Simulation summary

AM05 predicts that KLaRu2O6 in P4/mmm (remark: doubtful) has a maximum site-projected spin moment of 0.004 Bohr magnetons.

PET-OMat-S (machine-learned potential) predicts that Ge6SeTe5 in Cm (+1% biaxial strain in the (001) plane) has a cell volume per atom of 27.9 A^3/atom.

PBEsol gives B2 CoFe in Pm-3m (+3% uniaxial strain along [111], other dimensions held) a net magnetization of 2.25 Bohr magnetons per atom. Measurements on unstrained CoFe (ordered CsCl type, Pm-3m) find a saturation moment per atom of 2.5 μB (298 K, atomically ordered, approximate value).

PBE gives Ge3N4 (trigermanium tetranitride) in I-43d a compression modulus of 179 GPa. Measurements on Ge3N4 (Fd-3m) find a bulk modulus of 295 GPa (powder, high-pressure equation of state).

AM05 predicts that MgZnGaAl3O8 in R3m has a calculated E_g^dir of 3.982 eV.

PBE predicts that Y3Fe8Ga3Sn in P63mc has a maximum site-projected spin moment of 1.980 Bohr magnetons.

PBE predicts that HfZrGe2O8 in C2/m has a calculated energy gap of 2.11 eV.

PBEsol gives CoNi3Si8 in C2/m (+1% uniaxial strain along [010]) a cell volume per atom of 12.8 A^3/atom.